compound	symmetry	system	experiment	theory	remark	result
tetragonal Ti₅WSb₂	P4̄m2	-	-	mBEEF	doubtful: the average over energy may be far from the value at the Fermi level itself, and can even change the other way	average DOS within approximately ±0.2 eV of the Fermi level 1.387 states/eV per atom
orthorhombic Rh₅Al₃	Cmmm	-	-	optB86b-vdW	-	average DOS within approximately ±0.2 eV of the Fermi level 0.637 states/eV per atom
tetragonal Sc₂PdCu	P4/mmm	-	-	r2SCAN	-	average DOS within approximately ±0.2 eV of the Fermi level 0.646 states/eV per atom; average Fermi velocity 5.413 10⁵ m/s
AlB2-type chromium diboride	P6/mmm	under biaxial strain of +2.25% in the (112̄0) plane, other dimensions fixed	unstrained CrB2 (hexagonal C32 (AlB2-type), P6/mmm): ordered moment 0.5 μB (single crystal, for Cr, neutron scattering)	HSE06	-	average DOS within approximately ±0.2 eV of the Fermi level 0.177 states/eV per atom; spin polarisation near the Fermi level 2.74 %; highest spin moment of any atom 2.542 μ_B; strain energy per atom 14.75 meV atom⁻¹; average of the two in-plane principal stresses (tension taken as positive) 12.66 GPa
tetragonal Zr₂GaSb₃	P4̄m2	[100], [001] shear strain component = +2.4%	-	r2SCAN	-	average DOS within approximately ±0.2 eV of the Fermi level 0.339 states/eV per atom; strain energy per atom 2.264 meV atom⁻¹; τ_shear 1.342 GPa
2H-niobium(IV) sulfide	-	[11̄00], [0001] shear strain component = +2.25%	-	MS1	-	average DOS within approximately ±0.2 eV of the Fermi level 0.885 states/eV per atom
CrB-type manganese monoboride	-	-	-	r2SCAN	-	average DOS within approximately ±0.2 eV of the Fermi level 0.317 states/eV per atom; average Fermi velocity 3.356 10⁵ m/s; spin polarisation near the Fermi level 10.35 %; highest spin moment of any atom 2.231 μ_B
rhombohedral W₃C₂	R3̄c	-	-	r²SCAN+SOC	-	average DOS within approximately ±0.2 eV of the Fermi level 0.558 states/eV per atom